{"compound": "CrFeGe2", "space_group": "Fm-3m", "method": "PBEsol", "density of states within about 0.4 eV of the Fermi level [states/eV per atom]": 0.974, "spin polarisation near the Fermi level [%]": -61.94, "largest spin moment on one atom [μB]": 1.257, "magnetocrystalline anisotropy (positive for an easy axis) [meV/atom]": 0.000, "magnetocrystalline anisotropy per volume (positive for an easy axis) [MJ/m³]": 0.000, "orbital moment of the most magnetic element [μB]": 0.019}
{"compound": "full-Heusler TiFe2Ge", "space_group": "Fm-3m, no. 225", "method": "r2SCAN", "remark": "doubtful", "mean electron effective mass [m_e]": 1.42}
{"compound": "Pd2Zr2Hf2AgMg", "space_group": "P4mm, no. 99", "system": "(2,2) superlattice", "method": "PBEsol", "formation energy [eV/atom]": -0.4}
{"compound": "ScNbO4 (scandium niobate)", "space_group": "P2_12_12, no. 18", "method": "PBEsol", "transverse speed of sound in a polycrystal [km/s]": 4.001, "elastic Debye temperature [K]": 589.5}
{"compound": "CuMoTi2", "space_group": "P4/mmm, no. 123", "method": "r2SCAN", "lattice constant a [Å]": 3.179, "lattice constant c [Å]": 5.988, "density [g/cm³]": 7.002, "mean distance to the nearest neighbour [Å]": 2.692, "mean distance from Ti to its 14 nearest neighbours [Å]": 2.880}
{"compound": "LuGdO3", "space_group": "P3m1, no. 156", "system": "(1,1) superlattice", "method": "HSE06", "largest spin moment on one atom [μB]": 6.841}
{"compound": "AlTiZrHfN", "space_group": "Amm2, no. 38", "system": "(1,1) superlattice", "method": "PBEsol", "density of states within about 0.4 eV of the Fermi level [states/eV per atom]": 0.566, "highest zone-centre vibration of the computed cell [cm⁻¹]": 554.2}
{"compound": "Hf2Ni8AgHg", "space_group": "Pmn21", "system": "2 + 2 superlattice", "method": "PET-OMat-S (machine-learned potential)", "shear modulus (Hill average) [GPa]": 81.53, "Young's modulus (Hill average) [GPa]": 211.7, "Poisson's ratio (Hill average)": 0.298, "longitudinal speed of sound in a polycrystal [km/s]": 4.904, "transverse speed of sound in a polycrystal [km/s]": 2.630, "elastic Debye temperature [K]": 368.8}
{"compound": "AlSb (aluminum antimonide)", "space_group": "P4_2/mnm, no. 136", "method": "LDA", "volume [Å³/atom]": 30, "experiment": "AlSb (F-43m): volume = 28.86 Å³/atom (diffraction)"}
{"compound": "Al2ZnAg4Mn", "space_group": "P4/mmm, no. 123", "method": "vdW-DF-cx", "net magnetic moment [μB/atom]": 0.4}
{"compound": "Sn2Ca4SrBa3Si2", "space_group": "P1, no. 1", "system": "(2,2) superlattice", "method": "HSE06", "calculated band gap [eV]": 0.7}
{"compound": "ordered Hf0.5Zr0.5Ge", "space_group": "Pmc2_1, no. 26", "system": "(2,2) superlattice", "method": "HSE06", "calculated band gap [eV]": 0.0}
{"compound": "L12 Ir3Nb", "method": "PET-OMat-S (machine-learned potential)", "volume [Å³/atom]": 15, "experiment": "volume = 14.75 Å³/atom (diffraction)"}
{"compound": "Au2Li2SeS", "space_group": "Amm2, no. 38", "system": "(1,1) superlattice", "method": "HSE06", "density [g/cm³]": 5.994, "mean distance to the nearest neighbour [Å]": 2.392, "lattice constant a [Å]": 5.844, "lattice constant b [Å]": 4.623, "lattice constant c [Å]": 10.64, "mean distance from Se to its 4 nearest neighbours [Å]": 2.464}
{"compound": "CoNi3Ge2", "space_group": "P4mm", "method": "PBEsol", "calculated band gap [eV]": 0.0}
{"compound": "Ta2LiNaO6", "space_group": "R3, no. 146", "system": "(2,2) superlattice", "method": "SevenNet-l3i5 (machine-learned potential)", "volume [Å³/atom]": 12}
{"compound": "Ni3Sb", "space_group": "Pm-3m", "method": "PBEsol+DMFT", "largest lasting moment of a d shell in the paramagnet [μB]": 0.096, "largest instantaneous moment of a d shell [μB]": 0.982, "mass enhancement of the quasiparticles": 1.487}
{"compound": "γ-TiAl", "space_group": "P4/mmm", "method": "BLYP", "elastic constant C33 [GPa]": 154.8, "elastic constant C44 [GPa]": 92.33, "Poisson's ratio (Hill average)": 0.257, "longitudinal speed of sound in a polycrystal [km/s]": 7.004, "transverse speed of sound in a polycrystal [km/s]": 4.003, "elastic Debye temperature [K]": 518.1, "experiment": "TiAl (γ, P4/mmm): Poisson's ratio = 0.238"}
{"compound": "PdNiTl2Cs2Se4", "space_group": "Pmn2_1, no. 31", "system": "(2,2) superlattice", "method": "HSE06", "formation energy [eV/atom]": -0.7}
{"compound": "ZnAuPt2Sr2Ba2", "space_group": "P3m1, no. 156", "system": "(4,4) superlattice", "method": "EV93", "remark": "doubtful: differences from other cells or methods may come from unequal k-meshes, smearings or other settings", "density of states within about 0.4 eV of the Fermi level [states/eV per atom]": 0.706}
{"compound": "MgMoZrC", "space_group": "P6_3mc, no. 186", "method": "PET-OMat-S (machine-learned potential)", "shear modulus (Hill average) [GPa]": 51.49, "Young's modulus (Hill average) [GPa]": 130.8, "elastic constant C11 [GPa]": 176.5, "elastic constant C12 [GPa]": 50.08, "elastic constant C13 [GPa]": 62.22, "elastic constant C33 [GPa]": 150.6}
{"compound": "RuK2I6", "space_group": "Fm-3m, no. 225", "method": "HSE12s", "calculated band gap [eV]": 0.4}
{"compound": "Pb3Se2I2", "space_group": "C2/m, no. 12", "method": "PBEsol", "hole mass (harmonic mean over directions) [m_e]": 0.374}
{"compound": "CuAgAlFeS4", "space_group": "I-4", "system": "1 + 1 superlattice", "method": "MVS", "remark": "not the ground state", "largest spin moment on one atom [μB]": 3.711}
{"compound": "Pb2PtYb", "space_group": "P4/mmm, no. 123", "method": "rVV10+SOC", "elastic constant C33 [GPa]": 71.73, "elastic constant C44 [GPa]": 23.21, "highest zone-centre vibration of the computed cell [cm⁻¹]": 120.0, "Poisson's ratio (Hill average)": 0.368, "longitudinal speed of sound in a polycrystal [km/s]": 2.580, "transverse speed of sound in a polycrystal [km/s]": 1.179}
{"compound": "ordered Ba0.5Sr0.5Ni3", "space_group": "R-3m, no. 166", "system": "(2,2) superlattice", "method": "PBEsol", "remark": "doubtful", "net magnetic moment [μB/atom]": 0.0}
{"compound": "VRuCoPt", "space_group": "Pmmm", "method": "MACE-MPA-0 (machine-learned potential)", "shear modulus (Hill average) [GPa]": 143.8, "Young's modulus (Hill average) [GPa]": 362.3, "highest zone-centre vibration of the computed cell [cm⁻¹]": 205.2, "Poisson's ratio (Hill average)": 0.260, "longitudinal speed of sound in a polycrystal [km/s]": 5.906, "transverse speed of sound in a polycrystal [km/s]": 3.366}
{"compound": "NbTaY2O8", "space_group": "I-4, no. 82", "system": "(1,1) superlattice", "method": "SevenNet-0 (machine-learned potential)", "highest zone-centre vibration of the computed cell [cm⁻¹]": 781.4}
{"compound": "HgZnAg2Pd4", "space_group": "Pmmm, no. 47", "system": "(3,3) superlattice", "method": "HSE06", "density of states within about 0.4 eV of the Fermi level [states/eV per atom]": 0.189}
{"compound": "IrFe3Ti2Hf2", "space_group": "P4mm, no. 99", "system": "(2,2) superlattice", "method": "PBEsol", "remark": "doubtful", "density of states within about 0.4 eV of the Fermi level [states/eV per atom]": 0.691}
{"compound": "Ge2Po2TeS", "space_group": "P-1, no. 2", "system": "(2,2) superlattice", "method": "OFR2", "density of states within about 0.4 eV of the Fermi level [states/eV per atom]": 0.367}
{"compound": "SiGeS4", "space_group": "P21", "method": "HSE06+D3", "calculated band gap [eV]": 3.8}